Computed values

Crystal; Symmetry; Case; measured; Functional; Remark; Result
LaWSb3; Pbcm; -; -; PBE; -; density of states within about 0.4 eV of the Fermi energy 0.536 states/eV per atom
Sc₂Pt₈GaSb; R3m; at a pressure of 12 GPa; -; PBE; -; density of states within about 0.4 eV of the Fermi energy 0.452 states/eV per atom
Ga₃N₂P; P6₃mc; -; -; r²SCAN; -; density of states within about 0.4 eV of the Fermi energy 0.050 states/eV per atom
VMo₃Te₂S₆; Pm; [100] axis strained by +1.6%, remaining dimensions unchanged; -; r²SCAN; -; density of states within about 0.4 eV of the Fermi energy 0.356 states/eV per atom
TiCrN₂; P2/m; shear strain of +4.5% between the [001] and [010] directions; -; PBEsol; -; "density of states within about 0.4 eV of the Fermi energy 0.435 states/eV per atom; spin polarisation of the electronic states near the Fermi level 1.86 %; largest local spin magnetic moment μ_spin 2.203 Bohr magnetons; E_strain 11.72 meV/atom; shear stress 9.399 GPa"
ordered Ta₀.₅Nb₀.₅C; P-6; constrained to the TaNbN₂ lattice; -; PBE; -; density of states within about 0.4 eV of the Fermi energy 0.584 states/eV per atom
simple cubic Sn; -; -; -; WC; -; density of states within about 0.4 eV of the Fermi energy 0.566 states/eV per atom
Ni₄Bi₃Sb; P-3m1; ordering with P-3m1 symmetry, 25% of pairs unlike; -; WC; -; density of states within about 0.4 eV of the Fermi energy 0.598 states/eV per atom
Hf₂ZrNbS₈; P-4m2; -; -; PBEsol; doubtful; density of states within about 0.4 eV of the Fermi energy 0.316 states/eV per atom
FeGe2; Fmmm; +1.5% shear strain between [100] and [001]; unstrained FeGe2 (tetragonal Al2Cu type, I4/mcm): ordered moment 1.2 μB (for Fe); PBE; -; "density of states within about 0.4 eV of the Fermi energy 0.450 states/eV per atom; largest local spin magnetic moment μ_spin 1.275 Bohr magnetons"
HfTi2Ta3N6; Pmm2; -1.5% uniaxial strain along [001]; -; AM05; -; density of states within about 0.4 eV of the Fermi energy 0.415 states/eV per atom
ThB₁₂; Fm-3m; at a pressure of 10 GPa; -; r2SCAN+rVV10; -; density of states within about 0.4 eV of the Fermi energy 0.118 states/eV per atom
cubic Ti₂C; -; -; -; LDA; -; density of states within about 0.4 eV of the Fermi energy 0.518 states/eV per atom
WMo2N3; P-3m1; +1% biaxial strain in the (0001) plane; -; PBEsol; -; "density of states within about 0.4 eV of the Fermi energy 0.457 states/eV per atom; E_strain 4.218 meV/atom; average in-plane stress (tensile positive) 6.982 GPa"
Cu₃Se₂Te; P3m1; ε_biax = +2% in the (0001) plane; -; RPBE; -; density of states within about 0.4 eV of the Fermi energy 0.363 states/eV per atom
ordered NbW₀.₅Mo₀.₅S₄; Pmm2; constrained to the Nb₂WMoSe₈ lattice; -; r²SCAN; doubtful: the average over energy may be far from the value at the Fermi level itself, and can even change the other way; density of states within about 0.4 eV of the Fermi energy 0.388 states/eV per atom